Computed values

Within r2SCAN, Mg3Be4ON4 (space group #166) is found to have a volume per atom of 7.9 Å^3/atom.
Within r2SCAN, intermetallic CaMo4Au2 (space group #99) is found to have a volume per atom of 19.0 Å^3/atom.
TaMo4C (tantalum molybdenum carbide) (space group #99) was studied in r2SCAN, where its volume per atom equals 14.2 Å^3/atom.
Within r2SCAN, Cu4ZnO3 (space group P63/mmc) is found to have a volume per atom of 10.1 Å^3/atom.
CdTe (cadmium telluride) (space group #205) was studied in r2SCAN+rVV10, where its volume per atom equals 31.4 Å^3/atom. In the lab, CdTe (F-43m) shows a volume of 34.01 Å³/atom (diffraction).
Within r2SCAN, intermetallic Ti2W13Mn (space group #166) is found to have a volume per atom of 15.6 Å^3/atom.
Within r2SCAN, Hf2Ga3 (space group Fdd2) is found to have a volume per atom of 17.4 Å^3/atom. Experiment gives it a volume of 17.53 Å³/atom (diffraction).
Within r2SCAN, intermetallic MoNi (space group #129) is found to have a volume per atom of 13.0 Å^3/atom.
BiPtRhIrO6 (space group #66) was studied in r2SCAN, where its volume per atom equals 12.1 Å^3/atom.
Within HSE06, BPO4 (space group #216) is found to have a volume per atom of 13.2 Å^3/atom. Experimentally, BPO4 (P3121) has a volume of 9.48 Å³/atom (diffraction).
Within r2SCAN, PtGaO4 (space group I41md) is found to have a volume per atom of 10.4 Å^3/atom.
Within r2SCAN, Gd3In5O12 (space group Ia-3d) is found to have a volume per atom of 14.0 Å^3/atom.
LaY2P3 (lanthanum yttrium phosphide) (space group #12) was studied in r2SCAN+rVV10, where its volume per atom equals 24.4 Å^3/atom.
Ni2Pd5Sb (nickel palladium antimonide) (space group #139) was studied in r2SCAN, where its volume per atom equals 14.6 Å^3/atom.
Within r2SCAN, intermetallic Sr3NiPt5 (space group #164) is found to have a volume per atom of 19.3 Å^3/atom.
intermetallic Hf2NbFe (space group #129) was studied in r2SCAN, where its volume per atom equals 17.9 Å^3/atom.
Within r2SCAN+U, Sr3MgO4 (space group Pmmm) is found to have a volume per atom of 15.6 Å^3/atom.
Within r2SCAN+U, KSbO3-type Bi3Mn3O11 is found to have a volume per atom of 11.1 Å^3/atom.
Within r2SCAN, FeCoAl2 (space group P4/mmm) is found to have a volume per atom of 11.9 Å^3/atom.
(NO2)Cu2F5 (space group #15) was studied in r2SCAN+rVV10, where its volume per atom equals 11.4 Å^3/atom.
Within r2SCAN, Ca2CuSe3 (calcium copper selenide) (space group #14) is found to have a volume per atom of 23.6 Å^3/atom.
Within r2SCAN, LaAlZrO5 (lanthanum aluminum zirconium oxide) (space group #14) is found to have a volume per atom of 13.4 Å^3/atom.
Within r2SCAN, ordered BaGe0.5Si0.5P2 (space group #36) is found to have a volume per atom of 26.8 Å^3/atom.
La4Cu3In5 (space group P-6m2) was studied in PBEsol, where its volume per atom equals 24.6 Å^3/atom.
Y3InN4 (space group P63/mmc) was studied in r2SCAN, where its volume per atom equals 14.4 Å^3/atom.
K4BN2Cl (space group P63/mmc) was studied in r2SCAN, where its volume per atom equals 28.2 Å^3/atom.
Within r2SCAN, zinc-blende GeC is found to have a volume per atom of 11.9 Å^3/atom.
Ni2GaAlS5 (nickel gallium aluminum sulfide) (space group #160) was studied in r2SCAN+rVV10, where its volume per atom equals 18.1 Å^3/atom.
intermetallic Ni6Ir (space group #176) was studied in r2SCAN, where its volume per atom equals 11.2 Å^3/atom.
CrNb5O6 (chromium niobium oxide) (space group #123) was studied in r2SCAN, where its volume per atom equals 12.1 Å^3/atom.
Sr2Zn2SiN4 (space group #14) was studied in r2SCAN, where its volume per atom equals 15.0 Å^3/atom.
CuAuCrO5 (copper gold chromium oxide) (space group #148) was studied in r2SCAN+U, where its volume per atom equals 16.9 Å^3/atom.